{"formula": "TiAu2", "sg": "I4/mmm", "case": "+1.6% biaxial strain in the (001) plane, other dimensions held", "xc": "MACE-MPA-0 (machine-learned potential)", "minimum optical phonon frequency ω_min at the Γ point (imaginary modes negative) [cm^-1]": 102.8}
{"formula": "AlAs2In2Sb", "sg": "#156", "xc": "MACE-MPA-0 (machine-learned potential)", "minimum optical phonon frequency ω_min at the Γ point (imaginary modes negative) [cm^-1]": 32.58}
{"formula": "SnO2", "sg": "P42/mnm", "case": "on the lattice of RuO2", "xc": "SevenNet-0 (machine-learned potential)", "minimum optical phonon frequency ω_min at the Γ point (imaginary modes negative) [cm^-1]": -132.6}
{"formula": "ScCu2GaO4", "sg": "P-3m1", "case": "-3% biaxial strain in the (0001) plane", "xc": "DFT-PBE", "minimum optical phonon frequency ω_min at the Γ point (imaginary modes negative) [cm^-1]": 53.56}
{"formula": "Al2SeTe", "sg": "#160", "xc": "PET-OMAD-S+D3(BJ) (machine-learned potential)", "minimum optical phonon frequency ω_min at the Γ point (imaginary modes negative) [cm^-1]": 35.67}
{"formula": "CuPt-ordered As2GaIn", "case": "biaxial ε∥ = -1.5%, (0001) plane", "xc": "DFT-PBEsol", "minimum optical phonon frequency ω_min at the Γ point (imaginary modes negative) [cm^-1]": 46.11}
{"formula": "cadmium zinc sulfide CdZnS2", "sg": "#115", "case": "-4.5% axial strain along [100] at fixed cross-section", "xc": "MACE-MPA-0 (machine-learned potential)", "minimum optical phonon frequency ω_min at the Γ point (imaginary modes negative) [cm^-1]": 62.62}
{"formula": "intermetallic AuCu2", "sg": "#227", "case": "using the MgCu2 cell parameters", "xc": "DFT-PBEsol", "minimum optical phonon frequency ω_min at the Γ point (imaginary modes negative) [cm^-1]": 49.68}
{"formula": "intermetallic Cu3Zn2", "sg": "#166", "xc": "DFT-PBEsol", "minimum optical phonon frequency ω_min at the Γ point (imaginary modes negative) [cm^-1]": 59.13}
{"formula": "matlockite-type SrFBr", "sg": "P4/nmm", "xc": "DFT-PBEsol", "minimum optical phonon frequency ω_min at the Γ point (imaginary modes negative) [cm^-1]": 90.93, "orientationally averaged electronic relative permittivity εr,∞": 3.329, "direction-averaged n(0)": 1.825, "signed birefringence (nε − nω)": -0.042, "measured": "refractive index 1.728 (powder, at 589 nm, in the basal plane, grain immersion in white light)"}
{"formula": "willemite-II N4Si3", "case": "+1% axial strain in the [111] direction", "xc": "PET-OMAD-S (machine-learned potential)", "minimum optical phonon frequency ω_min at the Γ point (imaginary modes negative) [cm^-1]": 264.1}
{"formula": "CaF2-type CoSi2", "case": "biaxial ε∥ = +1.6%, (001) plane", "xc": "GFN1-xTB (tight binding)", "minimum optical phonon frequency ω_min at the Γ point (imaginary modes negative) [cm^-1]": 280.8}
{"formula": "O2Si", "sg": "#40", "case": "(100) in-plane biaxial strain of +2%, no out-of-plane cell relaxation", "xc": "DFT-PBEsol", "minimum optical phonon frequency ω_min at the Γ point (imaginary modes negative) [cm^-1]": 36.74, "orientationally averaged electronic relative permittivity εr,∞": 2.162, "direction-averaged n(0)": 1.470, "measured": "unstrained O2Si (phase not stated): electronic permittivity 2.3 (from n squared), refractive index 1.54 (powder, filler pigment)"}
{"formula": "C2PbSi", "sg": "#186", "xc": "DFT-PBE", "minimum optical phonon frequency ω_min at the Γ point (imaginary modes negative) [cm^-1]": 52.14}
{"formula": "scandium zinc germanide ScZn2Ge", "sg": "#123", "xc": "SevenNet-0 (machine-learned potential)", "minimum optical phonon frequency ω_min at the Γ point (imaginary modes negative) [cm^-1]": 49.47}
{"formula": "Li2O4Te", "sg": "#63", "xc": "MACE-MPA-0 (machine-learned potential)", "minimum optical phonon frequency ω_min at the Γ point (imaginary modes negative) [cm^-1]": 55.40}
{"formula": "HgSTeZn", "sg": "#160", "case": "at 4 gigapascals", "xc": "DFT (LDA)", "minimum optical phonon frequency ω_min at the Γ point (imaginary modes negative) [cm^-1]": 29.45}
{"formula": "intermetallic TaNbRe2", "sg": "#10", "xc": "PET-MAD-S 1.6 (machine-learned potential)", "minimum optical phonon frequency ω_min at the Γ point (imaginary modes negative) [cm^-1]": 98.34}
{"formula": "CNTi2", "sg": "#123", "case": "at 6 gigapascals", "xc": "SevenNet-0 (machine-learned potential)", "minimum optical phonon frequency ω_min at the Γ point (imaginary modes negative) [cm^-1]": 202.8}
{"formula": "barium aluminum germanide BaAlGe", "sg": "#187", "case": "biaxial ε∥ = +2.25%, (0001) plane", "xc": "PET-OMAD-S (machine-learned potential)", "minimum optical phonon frequency ω_min at the Γ point (imaginary modes negative) [cm^-1]": 48.28}
{"formula": "GeSi3", "sg": "#160", "xc": "DFT-PBE", "minimum optical phonon frequency ω_min at the Γ point (imaginary modes negative) [cm^-1]": 94.96}
{"formula": "Al2CS", "sg": "R3m", "case": "-1% biaxial strain in the (0001) plane", "xc": "DFT-PBE", "minimum optical phonon frequency ω_min at the Γ point (imaginary modes negative) [cm^-1]": 145.8, "orientationally averaged electronic relative permittivity εr,∞": 7.009, "direction-averaged n(0)": 2.647}
{"formula": "magnesium cadmium zinc selenide MgCd3Zn3Se7", "sg": "#160", "xc": "PET-OMat-S (machine-learned potential)", "minimum optical phonon frequency ω_min at the Γ point (imaginary modes negative) [cm^-1]": 21.71}
{"formula": "AlAs2B", "sg": "#160", "case": "+3% axial strain in the [0001] direction", "xc": "DFT (r2SCAN)", "minimum optical phonon frequency ω_min at the Γ point (imaginary modes negative) [cm^-1]": 99.41}